Computed values

Task: estimate the SCAN+rVV10 result for Ba2CaTe3 (space group P-3m1, #164).
Answer: formation energy from the elements -1.95 eV per atom

Task: estimate the MS-B86bl result for Ba2TcH7 (space group Cm).
Answer: formation energy from the elements -0.40 eV per atom

Task: estimate the PBEsol result for Y3SbBi2 (space group P-3m1, #164).
Answer: formation energy from the elements -1.05 eV per atom

Task: estimate the mBEEF result for CsRb2WO3F3 (space group R3).
Answer: formation energy from the elements -2.75 eV per atom

Task: estimate the LDA result for Rb2AuCuSe2 (space group C2/m) (remark: doubtful: it includes the strain energy of another functional's geometry).
Answer: formation energy from the elements -0.66 eV per atom

When BaBr2 (Pnma) is measured, the formation enthalpy is -757.2 kJ/mol (quoted from a thermochemical compilation).
Q: What does optB88-vdW give for hexagonal BaBr2 (space group P-62m, #189)?
A: The formation energy from the elements is -2.65 eV per atom.

Q: What does PET-OMAD-S (machine-learned potential) give for ordered Ge0.75Sn0.25 (space group R3m, #160)?
A: The formation energy from the elements is 0.05 eV per atom.

Q: What does MS2 give for Zr2SnC MAX phase (remark: doubtful: it includes the strain energy of another functional's geometry)?
A: The formation energy from the elements is -0.91 eV per atom.

Q: What does PBEsol give for SrCaCdTeO6 (space group Cm, #8)?
A: The formation energy from the elements is -2.00 eV per atom.

Q: What does TM give for HfTi2Ir9 (space group P-3m1, #164)?
A: The formation energy from the elements is -0.73 eV per atom.

Task: estimate the BEEF-vdW result for Na2CaZnF6 (space group Fm-3m, #225).
Answer: formation energy from the elements -2.97 eV per atom

Task: estimate the PET-OMat-S (machine-learned potential) result for Sc2Ti2BiSb (space group I4mm, #107).
Answer: formation energy from the elements -0.53 eV per atom

Q: What does PBEsol give for Nb2AgC (space group R-3m, #166)?
A: The formation energy from the elements is -0.30 eV per atom.

Q: What does r²SCAN give for Mg3BN3 (space group P63/m, #176)?
A: The formation energy from the elements is -1.01 eV per atom.

Q: What does HSE06 give for Rb3K3OS2 (space group Fmm2, #42)?
A: The formation energy from the elements is -0.95 eV per atom.

Task: estimate the HSE06 result for CaAuAs (space group P-6m2, #187) (remark: doubtful: it includes the strain energy of another functional's geometry).
Answer: formation energy from the elements -0.90 eV per atom

Q: What does PBEsol give for FrK2TaO4 (space group I-42m, #121)?
A: The formation energy from the elements is -2.25 eV per atom.

Q: What does rev-vdW-DF2 give for CrNi3Zn2 (space group P4/mmm, #123)?
A: The formation energy from the elements is -0.14 eV per atom.

Task: estimate the revTPSS result for NaAuO2 (space group Cmcm, #63) (remark: doubtful: it includes the strain energy of another functional's geometry).
Answer: formation energy from the elements -0.70 eV per atom

Task: estimate the LDA result for CuSiPS (space group R3m).
Answer: formation energy from the elements -0.42 eV per atom

Task: estimate the HSE06 result for LuScIn4S8 (space group C2/m, #12).
Answer: formation energy from the elements -1.11 eV per atom

Q: What does LDA give for SrMg4S2O3 (space group Cm, #8) (remark: doubtful: it includes the strain energy of another functional's geometry)?
A: The formation energy from the elements is -2.34 eV per atom.

Task: estimate the HSE06 result for YCuZnAl (space group R3m, #160).
Answer: formation energy from the elements -0.35 eV per atom

Task: estimate the r²SCAN result for Sc2RuNi (space group P4/mmm, #123).
Answer: formation energy from the elements -0.60 eV per atom

Task: estimate the r2SCAN+D3(BJ) result for Cs2VF4 (space group I4/mmm, #139).
Answer: formation energy from the elements -3.06 eV per atom

Q: What does PET-MAD-S 1.6 (machine-learned potential) give for K4SiCN4 (space group C2/m, #12)?
A: The formation energy from the elements is -0.43 eV per atom.

Task: estimate the WC result for Ba2RhVO6 (space group Fm-3m) (remark: doubtful: it includes the strain energy of another functional's geometry).
Answer: formation energy from the elements -2.30 eV per atom

In the lab, NaHSe (II, R-3m) shows a formation enthalpy of -27.8 kcal/mol.
Q: What does r²SCAN give for NaHSe (space group P21/m, #11)?
A: The formation energy from the elements is -0.71 eV per atom.

Q: What does r2SCAN+D4 give for InGaAlN3 (space group Pmm2, #25) (remark: doubtful: it includes the strain energy of another functional's geometry)?
A: The formation energy from the elements is -0.83 eV per atom.

Q: What does LDA give for CoRu3 (space group C2/m, #12) (remark: doubtful: it includes the strain energy of another functional's geometry)?
A: The formation energy from the elements is 0.16 eV per atom.

Task: estimate the PBEsol result for TiCu2Ga (space group P4/mmm, #123).
Answer: formation energy from the elements -0.18 eV per atom

Task: estimate the PBEsol result for BaAg2As4 (space group Fddd).
Answer: formation energy from the elements -0.25 eV per atom